Computed values

MoP [Pnma] by MACE-MPA-0 (machine-learned potential) → incompressibility 231 GPa; vs expt.: MoP (WC-type hexagonal, P-6m2): bulk modulus = 213 GPa (powder, 300 K, high-pressure synchrotron XRD)
AgS<sub>2</sub>TaO<sub>7</sub> [Cmcm, #63] by MACE-MPA-0+D3(BJ) (machine-learned potential) → incompressibility 39 GPa
ordered KO<sub>3</sub>I<sub>0.5</sub>Cl<sub>0.5</sub> [Pm, #6] by GGA-PBEsol → incompressibility 19 GPa
Ta<sub>4</sub>Ru<sub>2</sub>NiPdSn<sub>4</sub> [I-4, #82] by GGA-PBEsol → incompressibility 174 GPa
Sr<sub>5</sub>N<sub>2</sub>SeS [Cm, #8] by r²SCAN → incompressibility 49 GPa
MgZn2V2O8 [C2/m] by PET-OMAD-S+D3(BJ) (machine-learned potential) → incompressibility 133 GPa
Mo<sub>2</sub>RhCo [Pmmm, #47] by PET-OMat-S (machine-learned potential) → incompressibility 250 GPa
Ti<sub>4</sub>Nb<sub>2</sub>Mo [P-1, #2] by PET-OMAD-S (machine-learned potential) → incompressibility 124 GPa